Computed values

Crystal, Symmetry, Case, Functional, Remark, Result, experiment
W5GeSi2, No. 46, "biaxial ε∥ = -1.2%, (100) plane", PBEsol, -, "energy relative to the unstrained cell 7.289 meV/atom; mean in-plane stress, positive in tension -6.425 GPa", -
Ge2SbGaTe5, No. 156, "P3m1 configuration, 20% heteroatomic pairs", r2SCAN, -, density of states within about 0.4 eV of the Fermi level 0.297 states/eV per atom, -
NbPCl, No. 156, -, PBE+D3(BJ), -, volume 18.8 Å³/atom, -
HgMnTe2, No. 115, -, SCAN, -, net magnetic moment 0.00 μB/atom, -
AlVC2, No. 156, [0001] axis strained uniaxially by +2%, PET-OMat-S (machine-learned potential), -, volume 10.9 Å³/atom, -
Pb4SSe3, P4/mmm, -, r2SCAN, -, lattice constant a 4.332 Å; lattice constant c 12.28 Å; density 7.911 g/cm³; mean distance to the nearest neighbour 3.038 Å, -
BiNb2SbS4, No. 164, -, r2SCAN, -, density of states within about 0.2 eV of the Fermi level 0.197 states/eV per atom, -
KSrAl7Ge, No. 99, -, PBEsol, doubtful, density of states within about 0.2 eV of the Fermi level 0.302 states/eV per atom, -
zinc-blende ZnS, No. 216, [110] axis strained uniaxially by +1%, PBE+D3(BJ), -, "energy relative to the unstrained cell 0.526 meV/atom; uniaxial stress, positive in tension 0.904 GPa", -
ZrCo2, No. 227, "biaxial ε∥ = +0.5%, (001) plane", EAM (force field), -, volume 13.9 Å³/atom, unstrained ZrCo2 (Fd-3m): volume 13.89 Å³/atom (diffraction)
KLaTi2O6, No. 123, "biaxial ε∥ = -2.4%, (001) plane", PBE, -, lattice constant a 3.839 Å; lattice constant c 8.042 Å; density 5.180 g/cm³; mean distance to the nearest neighbour 2.100 Å; shortest distance from La to its first shell of neighbours 2.667 Å; longest distance from La to its first shell of neighbours 2.715 Å, -
PbCdSeTe, No. 160, -, HSE06, -, computed smallest direct gap 1.341 eV, -